At the r2SCAN meta-GGA level, PtSi (platinum silicide) in Cmcm, No. 63 shows an energy of formation of -0.62 eV per atom. Experiment gives PtSi (Pnma) a formation enthalpy of -120 kJ/mol (298.15 K).

According to PBEsol+D3, RbLiMgO$_2$ in C2/m, No. 12 has a mean electron mass of 0.38 electron masses.

According to r2SCAN meta-GGA, La$_2$YScO$_6$ in R3, No. 146 has a density of 5.554 g/cm³, a mean distance to the nearest neighbour of 2.201 Å, a lattice constant a of 5.851 Å, a lattice constant c of 15.36 Å, a mean distance from Sc to its 6 nearest neighbours of 2.156 Å and a mean distance from Y to its 6 nearest neighbours of 2.288 Å.

At the PET-MAD-S 1.6 (machine-learned potential) level, In$_5$GaP$_2$Sb$_4$ in Cm, No. 8 shows an energy of formation of -0.24 eV per atom.

According to r2SCAN meta-GGA, SrAg$_2$SiSTe$_3$ in Cm, No. 8 (on the lattice of BaAg2SiSTe3) (remark: without LO-TO splitting) has a top optical phonon of 492 cm⁻¹.

At the DFT-LDA level, CaTi$_2$Ir$_3$ in P4/mmm, No. 123 shows a theoretical band gap of 0.00 eV.

According to PET-OMAD-S (machine-learned potential), AuCu$_4$InSn$_2$ in Pmm2, No. 25 (remark: doubtful: the cell and its end members may not have kept one structure) has an energy of mixing from AuCu4Sn3 and AuCu4In3 in the Pmm2 structure of 0.424 meV/atom.

At the WC level, L12-ordered Au$_3$Cu (-1.5% uniaxial strain along [111]) shows a volume of 15.7 Å³ per atom. Experimentally, unstrained Au3Cu (Pm-3m) has a volume of 15.58 Å³/atom (diffraction).

At the r2SCAN meta-GGA level, Mg$_2$C$_3$ (magnesium sesquicarbide) in C2/m, No. 12 shows a theoretical band gap of 1.86 eV.

At the r2SCAN meta-GGA level, Ba4Te3Se in Pm-3m (on the lattice of Ba4PoTe3) shows a theoretical smallest direct gap of 2.156 eV.

According to HSE06 hybrid DFT, monoclinic As1 Cd2 Cl1 I2 Mg1 in Pm, monoclinic has a bulk modulus of 18 GPa.

According to r2SCAN meta-GGA, LiFeSn2O6 in R3 (remark: not the ground state) has a largest spin moment on one atom of 4.061 μB.